{"formula": "Nb₁₀Ge₇ (101̄1) surface", "sg": "P3̄1m", "case": "8.4 Å film", "xc": "r2SCAN+rVV10", "calculated band-gap energy [eV]": 0.00}
{"formula": "YZrCu2Ga2", "sg": "P-6m2", "case": "(11-20) surface, 8.5 Å film", "xc": "DFT-r2SCAN", "WF [eV]": 4.09}
{"formula": "neodymium oxysulfide (112̄0) surface", "sg": "P3̄m1", "case": "3.9 Å film", "xc": "PBEsol+SOC", "largest single-site spin moment (m_max) [μB]": 2.800, "largest magnitude of the atomic orbital moment μL [μB]": 1.721}
{"formula": "Pb4Sn3S7", "sg": "R3m", "case": "Bi substituting for Pb (site 2 of 4), 25% Bi", "xc": "DFT-HSE06", "calculated electronic gap between occupied and empty levels [eV]": 0.000}
{"formula": "Ca2FeO3Br", "sg": "P4/nmm", "xc": "BEEF-vdW", "remark": "not the ground state", "calculated band-gap energy [eV]": 0.00}
{"formula": "Rb₂IrF₆", "sg": "Fm3̄m", "case": "neutral vacancy on the rubidium sublattice (V_Rb), 36-atom cell", "xc": "DFT-r2SCAN", "average nearest-neighbor outward relaxation at the defect site [Å]": 0.098, "largest displacement of a host atom [Å]": 0.104}
{"formula": "K₂LiSb", "sg": "Cmcm", "xc": "r2SCAN+rVV10", "calculated widest gap in the density of states around EF [eV]": 1.240, "calculated electronic gap between occupied and empty levels [eV]": 1.240}
{"formula": "IrPt₇", "sg": "Fm3̄m", "case": "neutral vacancy on the platinum sublattice (V_Pt) (next to 2 Ir and 10 Pt), 32-atom cell", "xc": "r2SCAN+SOC", "D(E) averaged from about 0.4 eV below to about 0.4 eV above EF [states/eV per atom]": 1.300}
{"formula": "Ni2CuIn2", "sg": "P-3m1", "case": "(10-10) surface, 7.1 Å film", "xc": "DFT-HSE06", "calculated band-gap energy [eV]": 0.00}
{"formula": "CuBiO₃", "case": "(100) slab, about 10 Å thick (on the ordered crystal's own axes), with Sb for the outermost Bi", "xc": "DFT-PBEsol", "average distance from each atom to its closest neighbor [Å]": 1.946, "thickness d from the bottommost to the topmost atom [Å]": 8.658, "first-neighbor distance from a substitutional site to the film's host atoms [Å]": 2.000}
{"formula": "BaAu", "sg": "Pnma", "observed": "a = 8.331, b = 4.931, c = 6.393 Å (diffraction, on the paper's own axes)", "xc": "DFT-PBEsol", "length of lattice vector a [Å]": 8.246, "b lattice parameter [Å]": 4.881, "unit-cell edge length c [Å]": 6.313, "mass per unit volume [g/cc]": 8.739, "average distance from each atom to its closest neighbor [Å]": 3.180, "shortest nearest-neighbor distance [Å]": 3.011}
{"formula": "RhAu₂Bi₄", "sg": "C2/m", "case": "neutral gold-on-rhodium antisite defect (Au_Rh), 28-atom cell", "xc": "DFT-r2SCAN", "average nearest-neighbor outward relaxation at the defect site [Å]": 0.124, "largest displacement of a host atom [Å]": 0.317}
{"formula": "InAu2Sb", "sg": "P4/mmm", "xc": "rev-vdW-DF2", "D(E) averaged from about 0.2 eV below to about 0.2 eV above EF [states/eV per atom]": 0.399, "avg. Fermi velocity vF [10⁵ m/s]": 10.60}
{"formula": "Zn₂SiF₈ (100) surface", "sg": "C2/m", "case": "8.7 Å film", "xc": "mBEEF", "conduction band minimum below the vacuum level [eV]": 4.09}
{"formula": "Ti₂GaN (112̄0) surface", "sg": "R3m", "case": "7.4 Å film", "xc": "DFT-HSE06", "D(E) averaged from about 0.2 eV below to about 0.2 eV above EF [states/eV per atom]": 0.443}
{"formula": "BeZn₃O₄", "sg": "Pmn2₁", "case": "zinc-site indium (In_Zn) (site 1 of 2), 1 in 12", "xc": "DFT-r2SCAN", "length of lattice vector a [Å]": 6.231, "b lattice parameter [Å]": 5.389, "unit-cell edge length c [Å]": 5.054, "mean dopant–neighbour distance over the 4 closest atoms [Å]": 2.121, "volume change per atom [%]": 2.729}
{"formula": "Ga2Al4AsSb5", "sg": "P3m1", "case": "neutral Sb vacancy (site 2 of 5), 36-atom cell", "xc": "DFT-r2SCAN", "average nearest-neighbor outward relaxation at the defect site [Å]": -0.375, "largest displacement of a host atom [Å]": 0.815}
{"formula": "MgAg2SiTe3S", "sg": "Cm", "xc": "DFT-PBEsol", "cell volume per atom [A^3/atom]": 27.8}
{"formula": "Sc2InS4", "sg": "I41/amd", "case": "neutral S vacancy, 28-atom cell, from the pure elements", "xc": "DFT-HSE06", "remark": "doubtful: it includes the strain energy of another functional's geometry", "formation energy E_f [eV]": 2.42}
{"formula": "HfTaCN", "sg": "P3m1", "case": "carbon-site boron (B_C), 1 in 9", "xc": "DFT-r2SCAN", "D(E) averaged from about 0.4 eV below to about 0.4 eV above EF [states/eV per atom]": 0.172}
{"formula": "Al₅As₃Sb₂", "sg": "R3m", "case": "arsenic-site phosphorus (P_As) (site 1 of 3), 1 in 21", "xc": "SOGGA", "remark": "doubtful: it includes the strain energy of another functional's geometry", "substitution energy [eV]": -0.12}
{"formula": "BiGaO₃ (112̄0) surface", "sg": "R3̄", "case": "7.8 Å film", "xc": "DFT-r2SCAN", "average distance from each atom to its closest neighbor [Å]": 1.974, "separation of the film's two opposite outermost atomic planes [Å]": 6.940, "shortest nearest-neighbor distance [Å]": 1.827}
{"formula": "Ru4IrCo9", "sg": "P3m1", "xc": "DFT (LDA)", "D(E) averaged from about 0.4 eV below to about 0.4 eV above EF [states/eV per atom]": 1.190, "spin polarisation of the electronic states near the Fermi level [%]": -7.51, "largest single-site spin moment (m_max) [μB]": 1.535}
{"formula": "Au₇CuSn₈", "sg": "P3̄m1", "case": "neutral vacancy on the gold sublattice (V_Au) (site 2 of 4), 48-atom cell", "xc": "DFT-PBEsol", "D(E) averaged from about 0.4 eV below to about 0.4 eV above EF [states/eV per atom]": 0.359}
{"formula": "Hf₂Nb₂CN₂ (100) surface", "sg": "Imm2", "case": "6.6 Å film", "xc": "DFT-r2SCAN", "D(E) averaged from about 0.2 eV below to about 0.2 eV above EF [states/eV per atom]": 0.514}
{"formula": "Ac₄Ag₄O₄SeS₃", "sg": "I4mm", "xc": "TASK", "harmonic average of the effective mass of holes over crystal directions [m₀]": 0.669}
{"formula": "FeRh₂Pt (100) surface", "sg": "I4̄m2", "case": "3.8 Å film", "xc": "DFT-PBEsol", "surface energy γ [J m⁻²]": 2.56}
{"formula": "Au₂Ag₈Zn", "case": "(001) slab, about 12 Å thick (on the ordered crystal's own axes), with Mg for the outermost Ag", "xc": "DFT-r2SCAN", "WF [eV]": 3.65}
{"formula": "barium metavanadate", "sg": "C222", "case": "oxygen-site phosphorus (P_O) (site 1 of 5), 1 in 18", "xc": "DFT-r2SCAN", "net spin magnetic moment per cell [μB]": 1, "largest single-site spin moment (m_max) [μB]": 0.383}
{"formula": "Sr₃MnN₃ (0001) surface", "sg": "P6₃/m", "case": "7.8 Å film", "xc": "DFT-HSE06", "ionization energy [eV]": 2.98}
{"formula": "ZrAuIn", "case": "(101̄0) slab, about 12 Å thick (on the ordered crystal's own axes), with Pd for the outermost Au", "xc": "DFT-HSE06", "calculated band-gap energy [eV]": 0.00}
{"formula": "NaCaCrH6", "sg": "F-43m", "case": "neutral Cr vacancy, 36-atom cell", "xc": "rMS-RPBEl", "net spin magnetic moment per cell [μB]": 8, "largest single-site spin moment (m_max) [μB]": 2.678}